First-principles data

GGA-PBEsol gives tetragonal Hf$_{3}$CO$_{2}$ [No. 139] an E$_{form}$ of -1.88 eV atom⁻¹.
r²SCAN gives tetragonal BaCdGa$_{3}$ [No. 119] an E$_{form}$ of -0.45 eV atom⁻¹.
PET-OMAD-S (machine-learned potential) gives rhombohedral Sr$_{3}$Zn$_{3}$BiAs$_{2}$H$_{3}$ [No. 146] a transverse elastic wave velocity in the polycrystal of 2.305 km s⁻¹ and a Θ$_{D}$ (elastic) of 283.6 K.
vdW-DF predicts that tetragonal YSc$_{2}$InN$_{4}$ [No. 139] (remark: doubtful: it includes the strain energy of another functional's geometry) has an E$_{form}$ of -1.48 eV atom⁻¹.
HSE gives orthorhombic Hg$_{2}$ZnSeTe$_{2}$ [No. 44] an E$_{form}$ of -0.41 eV atom⁻¹.
r²SCAN gives orthorhombic Rb$_{2}$K$_{3}$NaO$_{2}$Te [No. 25] (remark: doubtful) a m$_{h}$* (harmonic average over directions) of 2.314 m0.
GGA-PBEsol predicts that rhombohedral NaScTiPbO$_{6}$ [No. 146] has a calculated band gap of 2.24 eV.
r2SCAN+D3(BJ) predicts that Bi2Te3-type indium sesquitelluride (uniaxial [0001] strain of +2.4%, laterally clamped) has an average nearest-neighbor distance ⟨d$_{NN}$⟩ of 2.934 Å, a shortest bond length from In to its first coordination sphere of 2.877 Å and a distance from In to its farthest first-shell neighbor of 3.159 Å.
r²SCAN predicts that monoclinic Cs$_{3}$LaY$_{2}$S$_{6}$ [No. 8] has a calculated direct band gap of 3.033 eV.
r²SCAN predicts that hexagonal Hf$_{5}$TiS$_{6}$ [No. 189] (-1% equibiaxial strain in (0001)) has a lattice parameter along the a axis of 5.794 Å, a unit cell dimension c of 6.840 Å, a density ρ of 9.458 g/cm3, an average nearest-neighbor distance ⟨d$_{NN}$⟩ of 2.563 Å, a shortest bond length from S to its first coordination sphere of 2.546 Å and a distance from S to its farthest first-shell neighbor of 2.605 Å.
LDA predicts that triclinic Na$_{2}$AsPS$_{4}$ [No. 1] (uniaxial strain ∥ [001]: +1%) (remark: doubtful: the k-points may have missed a band edge, or a crossing of bands) has a calculated band gap of 1.16 eV.
GGA-PBEsol gives rhombohedral AuAgF$_{6}$ [No. 148] (remark: doubtful: two programs disagree under PBEsol) a m$_{h}$* (harmonic average over directions) of 0.451 m0, a VRH Poisson's ratio of 0.278, a longitudinal acoustic velocity (polycrystalline average) of 2.192 km s⁻¹, a transverse elastic wave velocity in the polycrystal of 1.216 km s⁻¹ and a Θ$_{D}$ (elastic) of 157.3 K.
r²SCAN gives orthorhombic Ga$_{3}$AlPAs$_{3}$ [No. 25] (-1.5% equibiaxial strain in (001)) a lowest zone-center optical phonon frequency (negative if imaginary) of 72.00 cm-1, an ε$_{∞}$ (isotropic average) of 9.986 and an isotropically averaged refractive index n(λ → ∞) of 3.160.
r²SCAN gives Cs2KAgF6 [Fm-3m] a V/N of 19.5 A^3/atom. Experiment gives Cs2KAgF6 (Fm-3m) a volume of 19.31 Å³/atom (diffraction).
vdW-DF-C09 gives HfTi2S6 [P-31m] a lowest zone-center optical phonon frequency (negative if imaginary) of 74.00 cm-1.
PBEsol+DMFT predicts that rhombohedral Hf$_{2}$TiN$_{2}$ [No. 166] ([0001]–[1$\bar{1}$00] shear strain: +1.12%) has a long-time d-shell moment in the paramagnet (maximum over sites) of 0.036 μB, a largest unscreened (instantaneous) d-shell local moment of 1.406 μB and a quasiparticle mass enhancement of 1.053.
rVV10 predicts that HfZrTiS6 [P3m1] (+1.5% uniaxial strain along [11-20], other dimensions held) (remark: doubtful: the cells may differ in a second way, such as a distortion that only some of them made, so their differences needn't come from the stated change) has an average nearest-neighbor distance ⟨d$_{NN}$⟩ of 2.516 Å, a shortest bond length from Ti to its first coordination sphere of 2.407 Å and a distance from Ti to its farthest first-shell neighbor of 2.569 Å.
r²SCAN predicts that trigonal Ca$_{3}$Cu$_{2}$Zn$_{2}$P$_{4}$ [No. 164] (uniaxial strain ∥ [0001]: -1.5%) has a lowest zone-center optical phonon frequency (negative if imaginary) of 63.28 cm-1.
PET-MAD-S 1.6+D3(BJ) (machine-learned potential) predicts that Bi3InS6 [R3m] (+3% biaxial strain in the (0001) plane) has a lowest zone-center optical phonon frequency (negative if imaginary) of 19.64 cm-1.
optB86b-vdW predicts that orthorhombic Hg$_{3}$MoN$_{4}$ [No. 31] has a calculated band gap of 0.37 eV.
HSE gives rhombohedral Ca$_{2}$GaIO$_{6}$ [No. 146] a lowest zone-center optical phonon frequency (negative if imaginary) of 100.6 cm-1.
PBEsol+DMFT predicts that trigonal Ti$_{2}$PtS$_{2}$Se$_{4}$ [No. 156] (lattice parameters set to Sn$_{2}$PtS$_{2}$Se$_{4}$ values) has a long-time d-shell moment in the paramagnet (maximum over sites) of 0.132 μB and a largest unscreened (instantaneous) d-shell local moment of 1.431 μB.
HSE predicts that tetragonal Rh$_{2}$PdAuNi$_{4}$Ge$_{4}$ [No. 107] (+1.6% equibiaxial strain in (001)) has a V/N of 13.5 A^3/atom.
GGA-PBEsol predicts that MoFe3Si2 [P4/mmm] has a lowest zone-center optical phonon frequency (negative if imaginary) of 143.8 cm-1.